Simulation summary

PET-OMAD-S (machine-learned potential) run on MnP-type PtGe in Pnma, +1% uniaxial strain along [010] finished: average volume per atom = 16.2 A^3/atom; vs expt.: unstrained PtGe (Pnma): volume 16.08 Å³/atom (diffraction)
GGA-PBEsol run on CdHg2ZnS4 in Amm2, #38, +3% equibiaxial strain in (100) finished: average volume per atom = 24.4 A^3/atom
GGA-PBEsol run on α-gallium nitride, -0.5% [0001] uniaxial strain finished: average volume per atom = 11.3 A^3/atom; vs expt.: unstrained GaN (P63mc): volume 11.52 Å³/atom (diffraction)
PBE+U run on BaMnIn4O8 in Imm2 finished: average volume per atom = 16.5 A^3/atom
GGA-PBEsol run on ZrTiS4 in I-4m2, +1% biaxial strain in the (110) plane finished: average volume per atom = 21.3 A^3/atom
DFT-LDA run on ordered Sn0.125Si0.875 in Pm, #6 finished: average volume per atom = 21.0 A^3/atom
GGA-PBEsol run on TaWAl2N4 in P3m1 finished: average volume per atom = 11.4 A^3/atom
GGA-PBE run on Er3NiGe2 in Pnma, #62 finished: average volume per atom = 21.7 A^3/atom